Crystal & Space group & Case & Method & Remark & Volume per atom [Å³/atom] & lab value \\
\hline
SnCSi6 & R3m & - & MACE-MPA-0 (machine-learned potential) & - & 19 & - \\
CoO & I-4m2 & - & rigid-ion Morse (force field) & doubtful & 12 & CoO (Fm-3m): volume 9.65 Å³/atom (diffraction) \\
W2GeSi3 & Imma & 1.5 GPa & GGA-PBE & - & 14 & - \\
SrZrN2 & R-3m & biaxial ε_∥ = -0.8%, (0001) plane & PET-MAD-S 1.6 (machine-learned potential) & - & 14 & - \\
hexagonal lanthanum chloride & P6_3/m & 8 GPa & r²SCAN & - & 23 & - \\
Pb2HfTiO6 & P4/mmm & - & WC & - & 13 & - \\
HfSiC2 & P3m1 & -1.5% biaxial strain in the (11-20) plane & PET-MAD-S 1.6 (machine-learned potential) & - & 13 & - \\
AgGaTe2 (silver gallium telluride) & Fdd2 & - & PBE+D3(BJ) & - & 31 & AgGaTe2 (I-42d): volume 29.51 Å³/atom (diffraction) \\
Li3SbTe4 & P-43m & - & MACE-MPA-0+D3(BJ) (machine-learned potential) & - & 29 & - \\
Sr2HfMnO6 & P4/mmm & - & PET-OMat-S (machine-learned potential) & not the ground state & 13 & - \\
Hf3TiO8 & P-4m2 & - & SevenNet-0 (machine-learned potential) & - & 11 & - \\
PtNiCo2 & P4mm & - & GGA-PBEsol & - & 12 & - \\